Within r2SCAN meta-GGA, Hf3C2N (space group Immm) is found to have a volume of 12.2 A^3/atom.
Cu3NbTe2Se2 (space group Cmm2) was studied in r2SCAN meta-GGA, where its volume equals 24.6 A^3/atom.
Within HSE06 hybrid DFT, ordered Hg0.2Cd0.8Te (space group R3m) is found to have a volume of 35.4 A^3/atom.
Cs2HgGeTe4 (space group I-42m) was studied in r2SCAN+rVV10, where its volume equals 37.8 A^3/atom.
Within r2SCAN meta-GGA, hexagonal YGaO3 (space group P63cm) is found to have a volume of 12.3 A^3/atom.
Within r2SCAN meta-GGA, NdIn3(BO3)4 (space group R32) is found to have a volume of 11.4 A^3/atom.
RbBePO4 (space group Pna2_1) was studied in r2SCAN meta-GGA, where its volume equals 13.3 A^3/atom.
Within r2SCAN+rVV10, barium palladium germanide (BaPdGe2) (space group Cmcm) is found to have a volume of 23.2 A^3/atom.
barium nickel oxide (BaNiO2) (space group Cmcm) was studied in r2SCAN+U, where its volume equals 15.7 A^3/atom. In experiments on it, the volume is 15.58 Å³/atom (diffraction).
magnesium nickel silicide (MgNi3Si2) (space group P6_3/mmc) was studied in DFT (PBEsol), where its volume equals 12.2 A^3/atom.
Within optB86b-vdW, hafnium telluride (HfTe) (space group P4/nmm) is found to have a volume of 24.3 A^3/atom.
Within r2SCAN0, BiAl(BO3)2 (space group C2) is found to have a volume of 13.3 A^3/atom.